First-principles data

Crystal; Symmetry; System; measured; Method; Remark; Result
As1 Ga1 In1 Sb1; Pm, No. 6; -; -; DFT-PBE; -; mean atomic volume 30 Å^3/atom
Ge1 O8 Si1 Sn2; Pmmm, No. 47; -; -; PBEsol+D3; -; calculated band gap Eg 0.9 eV
AlTaO4; Cmmm; +2% biaxial strain in the (100) plane; -; DFT-PBE; -; "relative permittivity εr (electronic contribution, averaged over directions) 4.667; zero-frequency electronic refractive index (directional average) 2.160"
Ga1 N7 Sc6; C2/m, No. 12; -; -; SevenNet-0 (machine-learned potential); -; mean atomic volume 11 Å^3/atom
Ni1 Ru1; P2/m, No. 10; -; -; PET-OMat-S (machine-learned potential); -; mean atomic volume 12 Å^3/atom
MgCdCo2O4; Pm; -; -; DFT-PBEsol; -; "volumetric mass density 5.308 g/cm^3; mean nearest-neighbour (NN) spacing 1.972 Å; unit-cell edge length a 5.292 Å; lattice parameter b 3.274 Å; lattice constant c 5.753 Å; conventional unit cell angle β 90.79 °"
RbCdBr3; Pm-3m; -; -; DFT (r2SCAN); -; lowest ω_opt(Γ) (< 0 if imaginary) 32.30 cm⁻¹
Cd5 Ga3; Pmmm, No. 47; +3% biaxial strain in the (010) plane; -; DFT-PBEsol; -; mean atomic volume 21 Å^3/atom
cubic double perovskite Sr2CdWO6; Fm-3m; at 2 GPa; -; DFT-PBE; doubtful; direction-averaged hole mass mh (harmonic mean) 0.641 m_e
Co1 Fe1 Ni4 Pt2; Pmmm, No. 47; +0.8% biaxial strain in the (001) plane; -; MACE-MPA-0 (machine-learned potential); -; "energy relative to the unstrained structure 1.340 meV/atom; mean biaxial stress (tension positive) 2.124 GPa"
AgAu2; Cmcm; +1% biaxial strain in the (001) plane, other dimensions held; -; DFT-PBE; doubtful; energy relative to the unstrained structure 2.792 meV/atom
magnesium metasilicate; C2/m, No. 12; +1.5% uniaxial strain along [010]; unstrained MgSiO3 (R-3): highest zone-centre phonon 802 cm⁻¹ (powder, 293 K, Raman spectroscopy); SevenNet-0 (machine-learned potential); without LO-TO splitting; highest optical phonon frequency at Γ 1004 cm⁻¹
calcium fluoride; Fm-3m, No. 225; +1.5% uniaxial strain along [110]; unstrained CaF2 (fluorite, Fm-3m): smallest direct gap 11.7 eV (single crystal, Γ15-Γ1 interband transition, above exciton peak, reflection spectra); rSCAN; -; calculated Eg (direct) 8.167 eV
Ba1 Cl1 Ge1 Hf1; R3m, No. 160; -; -; DFT-PBE; -; "near-Fermi-level density of states (DOS, window half-width ≈ 0.2 eV) 0.623 states/eV per atom; average vF 3.452 10⁵ m/s"
Ge1 O4 Si1; P2, No. 3; -; -; DFT-PBEsol; without LO-TO splitting; highest optical phonon frequency at Γ 1090 cm⁻¹
Al1 B1 N1 P1; R3m, No. 160; -1% biaxial strain in the (0001) plane; -; SevenNet-l3i5 (machine-learned potential); -; mean atomic volume 11 Å^3/atom
6H-zinc(II) sulfide; P6₃mc, No. 186; +1.6% biaxial strain in the (0001) plane; unstrained ZnS (6H, P63mc): band gap 3.84 eV; DFT (LDA); -; calculated band gap Eg 2.1 eV
L10 MnGa; -; spins ferromagnetic; -; TPSS; -; "near-Fermi-level density of states (DOS, window half-width ≈ 0.4 eV) 0.480 states/eV per atom; degree of spin polarisation around EF -29.74 %; largest on-site spin moment 2.508 μ_B"
lithium antimonide; P4/mmm, No. 123; -; -; PET-OMat-S (machine-learned potential); without LO-TO splitting; highest optical phonon frequency at Γ 374 cm⁻¹
Ag1 La1; Pm-3m, No. 221; -; volume 26.58 Å³/atom (diffraction); DFT (r2SCAN); -; mean atomic volume 28 Å^3/atom
rutile magnesium fluoride; P4₂/mnm, No. 136; -2.4% biaxial strain in the (001) plane; unstrained MgF2 (P42/mnm): highest zone-centre phonon 515 cm⁻¹ (polarized Raman scattering at room temperature); DFT-PBEsol; without LO-TO splitting; highest optical phonon frequency at Γ 540 cm⁻¹
alpha-tungsten diphosphide; -; -; WP2 (Cmc21): band gap 0 eV (a metal, no gap); DFT (r2SCAN); -; calculated band gap Eg 0.0 eV
C2 Fe5 Sc1 Sn2; I4/mmm, No. 139; -; -; DFT-PBE; not the ground state; magnetic moment per atom 0.9 μ_B/atom
RuIr; P-6m2; -2% biaxial strain in the (0001) plane; -; DFT-PBE; -; "near-Fermi-level density of states (DOS, window half-width ≈ 0.2 eV) 0.916 states/eV per atom; average vF 5.616 10⁵ m/s; energy relative to the unstrained structure 27.18 meV/atom; mean biaxial stress (tension positive) -16.19 GPa"